crystal  space group  functional  volume [Å³ per atom]  experiment
BeMgGe<sub>2</sub>As<sub>4</sub>  I-4, #82  DFT (r2SCAN)  22.2  -
NbZr<sub>3</sub>N<sub>4</sub>  Pm-3m, #221  DFT (r2SCAN)  11.7  -
WV<sub>2</sub>Sr<sub>3</sub>O<sub>9</sub>  P4/mmm, #123  DFT (r2SCAN)  11.9  -
WCu<sub>2</sub>PbO<sub>6</sub>  Pbca, #61  r2SCAN+U  14.1  -
LaSbSe  P4/nmm, #129  r2SCAN+rVV10  27.9  -
ThBiDy<sub>2</sub>LaO<sub>4</sub>Te  P4mm, #99  hybrid DFT (HSE06)  20.5  -
AuAlTe2  Ibam  r2SCAN+rVV10  29.3  -
BeAsP  P4<sub>1</sub>2<sub>1</sub>2, #92  hybrid DFT (HSE06)  17.9  -
Co<sub>3</sub>LaO<sub>6</sub>  C2/m, #12  DFT (r2SCAN)  11.5  -
NbCu<sub>2</sub>CsTe<sub>4</sub>  C2, #5  r2SCAN+rVV10  31.8  -
In<sub>2</sub>Nb<sub>6</sub>Mg  I4/mmm, #139  DFT (r2SCAN)  19.1  -
cubic strontium fluoride  -  r2SCAN0  16.0  volume = 16.26 Å³/atom (diffraction)
chalcopyrite cadmium silicon arsenide  I-42d, #122  DFT (r2SCAN)  23.9  -
Ga<sub>2</sub>CaSi<sub>2</sub>As<sub>2</sub>  P-3m1, #164  r2SCAN+rVV10  21.8  -
AlMgAsSe  Pmm2, #25  hybrid DFT (HSE06)  24.5  -
KNa<sub>4</sub>Ca<sub>4</sub>As<sub>4</sub>O<sub>16</sub>F  I-4, #82  DFT (r2SCAN)  13.4  -
KSr2Ta3O9  P4/mmm  DFT (r2SCAN)  13.0  -
In<sub>2</sub>Sb<sub>4</sub>Te  R-3m, #166  DFT (r2SCAN)  30.8  -
Li2In4AlAs3Se4  I-4m2  r2SCAN+rVV10  25.9  -
Ga<sub>2</sub>Bi<sub>7</sub>O<sub>11</sub>  Cc, #9  r2SCAN+rVV10  16.4  -
Si2As2Te5  P-3m1  r2SCAN+D4  26.4  -
Ga<sub>3</sub>Cu<sub>2</sub>AsSe<sub>2</sub>S<sub>2</sub>  I-4m2, #119  DFT (r2SCAN)  20.6  -
zinc titanium nitride  Cm, #8  r2SCANh  10.6  -
Ta<sub>2</sub>ZrS<sub>6</sub>  C2/m, #12  r2SCAN+rVV10  20.4  -
MgZr6In  Fm-3m  DFT (r2SCAN)  22.3  -
PtSbAs  P2<sub>1</sub>3, #198  r2SCAN+rVV10  20.2  -
Ba5Y3Zn3TaO15  P63mc  DFT (r2SCAN)  14.9  -
Ti<sub>3</sub>GeO<sub>8</sub>  P-4m2, #115  r2SCAN+U  11.2  -
ThCr2Si2-type Co<sub>2</sub>LaSi<sub>2</sub>  -  DFT (r2SCAN)  16.2  volume = 16.27 Å³/atom (diffraction)
hafnium germanate  I4<sub>1</sub>/amd, #141  DFT (r2SCAN)  11.6  HfGeO4 (I41/a): volume = 10.34 Å³/atom (diffraction)
Cs2Au  Pbcn  DFT (r2SCAN)  64.8  -
BaAu12  Fm-3c  DFT (r2SCAN)  20.9  -